Simulation summary

1. monoclinic Ge3Se2Te in P21/m: PBEsol (remark: doubtful: the cell's symmetry or starting geometry may have kept it from a lower structure) volume 23 Å3/atom
2. orthorhombic Cu2SiS2Te in Imm2, under an applied pressure of 4 GPa: PBEsol volume 19 Å3/atom
3. SrFeIrSe6 in P312: OFR2 volume 23 Å3/atom
4. NaGeSb in P63mc, -1% biaxial strain in the (0001) plane: vdW-DF3-opt2 volume 28 Å3/atom
5. monoclinic Rb2Cd2SnTe4 in C2/m: r2SCAN volume 37 Å3/atom
6. tetragonal La4Pd2Zn2BC in I4/mmm, uniaxial [100] strain of +1.2%: r2SCAN volume 23 Å3/atom
7. TaSiGe in P3212: PET-OMat-S (machine-learned potential) volume 16 Å3/atom
8. tetragonal Ag2Cu5 in I4/mmm: PBEsol volume 13 Å3/atom
9. tetragonal Mg2AgInSe4 in I-42m, under an applied pressure of 3 GPa: PET-OMat-S+D3(BJ) (machine-learned potential) volume 25 Å3/atom
10. orthorhombic TiVGe in Pmm2: r2SCAN volume 15 Å3/atom
11. orthorhombic V6Pd2CuAu in Amm2, uniaxial [001] strain of -1%: PBEsol volume 14 Å3/atom
12. tetragonal HfZr2SiO8 in I-42m, under an applied pressure of 5 GPa: PBEsol volume 10 Å3/atom
13. rhombohedral AgTlSe2 in R-3m: r2SCAN volume 23 Å3/atom [experiment: AgTlSe2 (P-31m): volume 28.01 Å³/atom (diffraction)]
14. MgHgS2 in P-4m2, at 4 GPa: PBEsol volume 23 Å3/atom
15. tetragonal GeSi5 in I-4m2, under an applied pressure of 2 GPa: Tersoff (force field) volume 20 Å3/atom
16. tetragonal ReInAl2 in I4/mmm: PBEsol volume 16 Å3/atom
17. triclinic BaSrPd4Sn4 in P-1: HSE06 volume 25 Å3/atom
18. ZnTiN2 in I-42d, +1.5% biaxial strain in the (001) plane: PBEsol volume 12 Å3/atom
19. NaTlSe2S in Cm: PBEsol volume 26 Å3/atom
20. monoclinic AlB2N3 in Cm, ε_biax = +2% in the (001) plane: rev-vdW-DF2 volume 9 Å3/atom
21. rhombohedral SnZrI6 in R-3: PBEsol volume 39 Å3/atom
22. In2Al2N3Sb in Pm, -1.5% biaxial strain in the (100) plane: HSE06 volume 16 Å3/atom
23. ScBrI2 in C2/m, at 1.5 GPa: r2SCAN+D3(BJ) volume 33 Å3/atom
24. Sc2AsTe in R-3m: OFR2 volume 22 Å3/atom